DFT results

(0 0 1)-oriented Se2Sn surface in No. 227, 11.1 Å film | PBEsol+D3(BJ) | E_vac − E_CBM: 5.29 eV; vs lab value: Se2Sn (P-3m1): electron affinity 5.18 eV (n-type)
SnCuO2 in P4mm | PBE+D3(BJ) (remark: doubtful) | lattice constant c: 4.014 Å
(0 0 1)-oriented ordered Hf0.5Ti0.5O2 surface in No. 13, 10.2 Å film | DFT (r2SCAN) | ionisation energy: 6.34 eV
Nb3Ti5Si8 in Cmmm | DFT-PBE | mean density of states in a window of roughly ±0.4 eV centred on EF: 0.612 states/eV per atom
simple cubic Ge, Si_Ge defect, 1 in 32 | DFT-PBE | ΔE_sub: 0.41 eV
(0 1 0)-oriented Ge2Sb2Te5 surface in No. 8, 12.0 Å film | DFT (r2SCAN) | avg. NN distance rNN: 2.780 Å | z_max − z_min of the slab's atomic positions: 9.702 Å | minimum interatomic distance: 2.724 Å
Cu in Fm-3m, (110) surface, 8.8 Å film | DFT-PBE | work function: 4.35 eV; vs lab value: work function 4.48 eV (single crystal, (110) face, photoelectric yield)
CaMgO4 in P21/c | DFT-PBEsol (remark: without LO-TO splitting) | top zone-centre optical mode: 896 1/cm
MoAsP in Cm | PET-MAD-S 1.6 (machine-learned potential) | volume: 16.0 Å³ per atom
WMo3 in P4/mmm | PET-OMat-S (machine-learned potential) | volume: 15.9 Å³ per atom
SnSiO4 in Pmn21, (100) surface, 5.9 Å film | DFT-PBEsol | surface energy σ: 0.96 J/m^2
ordered ZnTe0.25Se0.75 in No. 215 | DFT-PBE | density: 5.189 g/cm3 | avg. NN distance rNN: 2.520 Å | a-axis lattice constant: 5.851 Å | mean interatomic distance between tellurium and its 4 nearest neighbouring atoms: 2.621 Å | mean interatomic distance between selenium and its 4 nearest neighbouring atoms: 2.506 Å
In2GaAlN4 in P3m1 | DFT-PBE | volume: 13.6 Å³ per atom
Mg2N4SiSn in No. 82, Bi_Mg defect (site 1 of 2), 1 in 8 | DFT-PBEsol | a-axis lattice constant: 4.818 Å | lattice constant c: 8.731 Å | average bond length at the dopant site (4 nearest neighbors): 2.366 Å | ΔV_atom/V_atom: 3.793 %
NTa2 in No. 162 | DFT (LDA) | mean density of states in a window of roughly ±0.4 eV centred on EF: 0.379 states/eV per atom
(1 0 0)-oriented Ag2Mo3 surface in No. 12, 6.8 Å film | DFT (r2SCAN) | surface energy σ: 2.87 J/m^2